Simulation summary

Q: What does TPSS give for 6H-carborundum in P6₃mc?
A: The calculated direct band gap is 3.081 eV.
Experiment gives SiC (3C, F-43m) a smallest direct gap of 6.0 eV (298 K).

Task: estimate the HSE06@PBE result for W3MoS7Se in P3m1.
Answer: calculated direct band gap 2.002 eV

Task: estimate the HSE06@PBE result for LuGaO₃ in Cm.
Answer: calculated direct band gap 4.695 eV

Task: estimate the GLLB-SC result for Li2TaNbO6 in C2.
Answer: calculated direct band gap 6.434 eV

Task: estimate the PBE result for In₃GaTe₄ in I-42m (remark: doubtful: the gap is so narrow that the bands may be crossed or inverted).
Answer: calculated direct band gap 0.038 eV

Task: estimate the RPBE result for InGa₅N₆ in Cm.
Answer: calculated direct band gap 1.250 eV

Task: estimate the HSE06@PBE result for GeC5Si2 in Cm (+1% uniaxial strain along [100]).
Answer: calculated direct band gap 2.606 eV

Task: estimate the PBEsol result for α-aluminium oxide in R-3c (pressure: 10 GPa).
Answer: calculated direct band gap 6.250 eV
Measurements on Al2O3 (sapphire, R-3c) at ambient pressure find a band gap of 9.0 eV (300 K).

Task: estimate the GW (G0W0 from PBE) result for Ge₂SSe in P2₁/m (-1.6% axial strain in the [100] direction).
Answer: calculated direct band gap 1.391 eV
Measurements on unstrained Ge2SSe (alloy, Pnma) find a smallest direct gap of 1.38 eV (polarised absorption and photoreflectance).

Task: estimate the HSE06 result for RbNaPb2Cl6 in P4/mmm.
Answer: calculated direct band gap 2.357 eV

Q: What does HSE06@PBE give for cubic dicalcium germanide?
A: The calculated direct band gap is 1.141 eV.

Task: estimate the r²SCAN result for beta-trisilicon tetranitride (pressure: 10 GPa).
Answer: calculated direct band gap 5.338 eV
When Si3N4 (c (cubic), Fd-3m) at ambient pressure is measured, the band gap is 4.8 eV.